PBE predicts that hcp Sc has a density of states within about 0.2 eV of the Fermi energy of 2.013 states/eV per atom and a mean Fermi velocity ⟨vF⟩ of 2.269 10⁵ m/s.
LDA gives a two-dimensional structure of ReS4W (+2% uniaxial strain in its plane, at right angles to a shortest lattice vector, other dimensions held) a density of states within about 0.2 eV of the Fermi energy of 0.450 states/eV per atom, a strain energy of 2.889 meV per atom and a uniaxial stress as force per unit width (positive for tension) of 1.997 N/m.
LAK predicts that L12 Fe3Pt has a density of states within about 0.2 eV of the Fermi energy of 0.913 states/eV per atom, a DOS spin polarization near EF of -77.76 % and a largest local magnetic moment (spin contribution) of 3.190 Bohr magnetons. Experimentally, it has an ordered moment of 2.7 μB (for Fe).
LDA (VWN) predicts that N3Nb2Ti (P-3m1) has a density of states within about 0.2 eV of the Fermi energy of 0.453 states/eV per atom.
r2SCAN predicts that ordered Zr0.5Ti0.5Si (Pmmm) (at 2 GPa) (remark: doubtful: the k-mesh, or the interpolation on it, may be too coarse) has a density of states within about 0.2 eV of the Fermi energy of 0.446 states/eV per atom and a mean Fermi velocity ⟨vF⟩ of 5.247 10⁵ m/s.
PBEsol predicts that B4CoFe2Ni (Pm) (+1% biaxial strain in the (010) plane) has a density of states within about 0.2 eV of the Fermi energy of 0.465 states/eV per atom, a DOS spin polarization near EF of -51.58 %, a largest local magnetic moment (spin contribution) of 0.741 Bohr magnetons, a strain energy of 1.739 meV per atom and a direction-averaged in-plane stress σip (positive for tension) of 3.979 GPa.
PBEsol predicts that ordered Hf0.5Ti0.5NbN2 (P2/m) (+2% uniaxial strain along [010], other dimensions held) has a density of states within about 0.2 eV of the Fermi energy of 0.406 states/eV per atom, a strain energy of 6.388 meV per atom and a stress along the uniaxial loading direction (positive for tension) of 9.988 GPa.
PBE predicts that Ba3Al2Si2 (Immm) (+1% biaxial strain in the (010) plane) has a density of states within about 0.2 eV of the Fermi energy of 0.494 states/eV per atom.
MS2 predicts that ReSTe3V (P3m1) has a density of states within about 0.2 eV of the Fermi energy of 0.935 states/eV per atom.
PBEsol gives Co3Rh (P-6m2) (remark: doubtful) a density of states within about 0.2 eV of the Fermi energy of 1.095 states/eV per atom and a DOS spin polarization near EF of -24.75 %.
PBE predicts that InLiO (P4/mmm) has a density of states within about 0.2 eV of the Fermi energy of 0.162 states/eV per atom and a mean Fermi velocity ⟨vF⟩ of 7.455 10⁵ m/s.
PW91 predicts that ordered Ge0.75Sn0.25 (P3m1) has a density of states within about 0.2 eV of the Fermi energy of 0.172 states/eV per atom.